Calculated properties

Calculations on C$_8$H$_6$N$_2$O$_2$S$_4$ (P$\bar{1}$, triclinic) (at 1.5 GPa) with HSEsol yield a calculated direct band gap of 1.770 eV and a reciprocal of the direction-averaged inverse hole effective mass of 0.648 m_0. Measurements on unstrained Sr2SnO4 (Cmce) find an optical gap of 4.6 eV (roughly, at an unstated temperature, by optical absorption). Calculations on Sr2SnO4 (P42/ncm) (+3.6% biaxial strain in the (001) plane) with vdW-DF-cx yield a calculated direct band gap of 2.551 eV. With HISS+SOC, we obtain for Cd$_3$ZnS$_2$Te$_2$ (R3m, rhombohedral) ((0001)-plane biaxial strain: +0.5%) a calculated direct band gap of 0.992 eV. When unstrained SrCu2O2 (I41/amd) is measured, the band gap is 3.3 eV (298 K). With GW (G₀W₀@r2SCAN), we obtain for SrCu$_2$O$_2$ (I4$_1$/amd, tetragonal) ((110)-plane biaxial strain: +1%) a calculated direct band gap of 2.452 eV.